First-principles data

formula & space group & case & theory & result & experiment \\
\hline
Be2NiAl2GeO8 & P21/c & - & r²SCAN+U & cell volume per atom 8.5 Å³/atom & - \\
B2 MgAu(111) surface & - & - & r2SCAN & E_vac − EF 3.94 eV & - \\
tetragonal NaTlF4(101) surface & P4/mmm, tetragonal & - & band alignment in G0W0 (on r²SCAN's bands) & G0W0 ionization potential 10.87 eV; one-shot GW electron affinity at the most stable facet 5.75 eV & - \\
Ta3Co4Be7Si & Fm-3m & - & r2SCAN & heat of formation -0.34 eV atom⁻¹ & - \\
tetragonal HgBeTe2 & I-42d, tetragonal & - & r²SCAN+rVV10 & mass density 6.97 g cm⁻³; signed distance to the hull of all other phases (positive above) 13 meV per atom; energy of cohesion 2.71 eV atom⁻¹ & - \\
SbAs3Se6 & P21/m & (102) surface & r²SCAN+rVV10 & E_surf 0.27 J/m² & - \\
orthorhombic SrCaSiO4 & Pnma, orthorhombic & - & an estimate of Ce³⁺'s light (PBEsol ΔSCF and a learned potential's force constants, scaled to measurement) & est. Ce(III) 5d-to-4f transition energy in emission 2.75 eV & - \\
orthorhombic InAlO3(120) surface & Pna2_1, orthorhombic & - & r2SCAN & E_surf 1.42 J/m² & - \\
rhombohedral Al16Sb19 & R3, rhombohedral & - & the study of doping limits (r²SCAN+rVV10, against HSE06's band edges) & VBM-referenced Fermi energy at the hole-doping limit 0.33 eV; n-type doping limit below the CBM 0.15 eV; doping limit (lesser of n-type and p-type) 0.15 eV & - \\
rhombohedral Ba4Sr5Mn8TiO27 & R3m, rhombohedral & - & HSE06 & theoretical direct gap Eg^dir 3.77 eV & - \\
spodumene (LiAlSi2O6) & - & - & r2SCAN & magnetic moment per atom 0.00 μB/atom & - \\
tetragonal V2O5 & P4/nmm, tetragonal & - & r²SCAN+U+rVV10 & heat of formation -2.24 eV atom⁻¹ & V2O5 (Pmmn): formation enthalpy -1551 kJ/mol (powder, 298 K, standard enthalpy quoted from the CRC Handbook) \\
orthorhombic Ti4Mo6CuC8As3 & Aem2, orthorhombic & - & r2SCAN & mass density 7.14 g cm⁻³; energy of cohesion 6.15 eV atom⁻¹; D(EF) 0.259 per eV per atom & - \\
tetragonal Li3CuO2 & I-42d, tetragonal & - & r2SCAN & mass density 3.67 g cm⁻³; signed distance to the hull of all other phases (positive above) 203 meV per atom; energy of cohesion 3.82 eV atom⁻¹ & - \\
AgAlTe2 & I-42d & (102) surface & r2SCAN & E_surf 0.37 J/m² & - \\
monoclinic In2AlP3 & Cc, monoclinic & - & HSE06 & cell volume per atom 23.8 Å³/atom & - \\
triclinic K14Ni8Sn9O32 & P1, triclinic & - & r²SCAN+U & cell volume per atom 13.5 Å³/atom & - \\
monoclinic KCoMnTe2 & Cc, monoclinic & - & r2SCAN & K0 27 GPa & - \\
tetragonal Pb2GeO4 & P4_2/mbc, tetragonal & - & r2SCAN & modulus of elasticity in shear 20 GPa; Young's modulus (Y) 55 GPa & - \\
orthorhombic CsMg4B3N6 & Immm, orthorhombic & - & HSE06 & theoretical direct gap Eg^dir 2.27 eV & - \\
tetragonal CaSc2O(001) surface & P4/nmm, tetragonal & - & r2SCAN & E_surf 0.58 J/m² & - \\
KZnSiO2(BO3) & I-4 & no spin & r2SCAN & heat of formation -2.36 eV atom⁻¹ & - \\
AlIr2O6 & Pbcn & (110) surface & r2SCAN & E_vac − EF 6.65 eV & - \\
orthorhombic YWMoO6 & Pna2_1, orthorhombic & - & r²SCAN+U+rVV10 & mass density 7.05 g cm⁻³ & - \\
KCa4Hg2TlC16 & C2/m & - & r²SCAN+rVV10 & cell volume per atom 15.9 Å³/atom & - \\
alpha-VO(SO4) & - & (001) facet & r2SCAN & E_surf 0.15 J/m² & - \\
KCa11Sb6 & I4/mmm & - & r²SCAN+rVV10 & heat of formation -1.02 eV atom⁻¹ & - \\
hexagonal Hf5Te3(11-21) surface & P6_3/mcm, hexagonal & - & r2SCAN & E_vac − EF 3.93 eV & - \\
orthorhombic Ba5LaAu2Sc3O10 & Cmcm, orthorhombic & - & r2SCAN & magnetic moment per atom 0.00 μB/atom & - \\
orthorhombic HfRh6Ga5 & Cmmm, orthorhombic & - & r2SCAN & heat of formation -0.81 eV atom⁻¹ & - \\
triclinic Zr24IrO47(100) surface & P1, triclinic & - & r2SCAN & E_surf 1.52 J/m² & - \\
orthorhombic Ba6ZnSnO2 & Imm2, orthorhombic & - & r2SCAN & magnetic moment per atom 0.00 μB/atom & - \\